DFT results

1. ZnNiGd(112̄0) surface (P6̄2m, No. 189): r2SCAN surface energy 1.3 J/m²
2. KCrUO6(NO3) (P21/c): r2SCAN shear modulus 9 GPa, Young's modulus 23 GPa
3. Hf₃₆Si₁₇C₁₈Sb (P6̄m2, No. 187): r2SCAN bulk modulus 170 GPa
4. Rh₇Mg₄As₆(111) surface (Im3̄m, No. 229): the study of adsorption in HSE06+D4 (starting from r2SCAN's structures) (remark: on one of two sides that nearly tie) adsorption energy of H by HSE06+D4 -0.58 eV, adsorption energy of CO by HSE06+D4 -1.65 eV, adsorption energy of H less that of CO by HSE06+D4 1.07 eV
5. BaSiN₂ (Cmce, No. 64): HSE06 formation energy -1.2 eV per atom
6. magnesium orthoarsenate (R3̄m, No. 166): HSE06 calculated least direct gap 4.92 eV, calculated band gap with spin-orbit coupling 4.89 eV
7. YCuOSe (P4/nmm): r2SCAN formation energy -2.2 eV per atom
8. LaZn5 (P6/mmm): r2SCAN formation energy -0.3 eV per atom; vs measured: formation enthalpy = -188 kJ/mol, or -0.325 eV per atom (give or take 0.039, at 298 K, by solution calorimetry in tin)